First-principles data

Compound, Space group, Case, Theory, Mean atomic volume [A^3/atom], lab value
Al3PAs2, No. 119, +1.5% [100] uniaxial strain, PET-MAD-S 1.6+D3(BJ) (machine-learned potential), 21.9, -
TiVO4, No. 65, (010) in-plane biaxial strain of -0.5%, PBEsol, 9.9, -
IrNi7Si8, No. 8, -, PBEsol, 12.2, -
L10 PdFe, -, magnetic moments reversed on every other (001) plane, PBEsol, 13.2, -
chalcopyrite ZnSnSb2, -, under 4 GPa pressure, PBEsol, 28.9, -
Zn2SnGeO6, No. 146, (0001) in-plane biaxial strain of +0.75%, rigid-ion Morse (force field), 10.6, -
ordered Ta0.25Nb0.75N, No. 6, -0.5% [010] uniaxial strain, PET-OMat-S (machine-learned potential), 13.3, -
SnSi2O6, C2/c, -, PBEsol, 12.2, -
MgScTe2I, No. 119, -, LDA, 32.5, -
Sr2ZrFeO6, No. 225, -1.6% [110] uniaxial strain, PBE, 12.4, -
K2Br3, No. 167, under 6 GPa pressure, PBE, 28.2, -
ordered Hf0.75Zr0.25O2, No. 121, -, PBEsol, 10.9, -
Cd2Zr2P3Cl3, C2/m, -, PBE+D3(BJ), 22.5, -
Al4SbAs3, P-43m, -1.5% uniaxial strain along [001], PBE, 25.0, -
Ni6MgAlC2, P4/mmm, -, PBE, 10.9, -
SiO2, No. 46, (001) in-plane biaxial strain of -1.2%, PBEsol, 17.7, unstrained SiO2 (P3121): volume = 12.58 Å³/atom (diffraction)
WTiO4, No. 65, +3% [100] uniaxial strain, PBE, 11.3, -
Ge4S7Se, R3m, -, PBE, 20.6, -
MgSnN2, No. 156, -, r2SCAN+D3(BJ), 13.8, -
BaAl4, No. 139, (001) in-plane biaxial strain of +3%, RPBE, 24.9, -
HfNbN2, No. 123, -, PBEsol, 10.9, -
ordered Ga0.25Al0.75Sb, No. 25, -, PET-OMAD-S (machine-learned potential), 27.8, -
Al, -, (110) in-plane biaxial strain of -2.4%, PBEsol, 15.9, unstrained Al (Fm-3m): volume = 16.60 Å³/atom (diffraction)
ordered WS1.5Se0.5, No. 160, -, PBE+D3(BJ), 18.0, -